GGA-PBEsol run on ZrNbWPd [Immm, no. 71], [010] axis strained uniaxially by +2% finished: average DOS within approximately ±0.2 eV of the Fermi level = 0.816 states/eV per atom, E(ε) − E(0) = 3.496 meV per atom, uniaxial stress (tension positive) = 3.187 GPa
r²SCAN run on ordered Mg0.5Zn0.5O [P3m1, no. 156] finished: computed Eg = 2.31 eV; vs measured: Mg0.5Zn0.5O (alloy, P63mc): band gap 4.5 eV (film)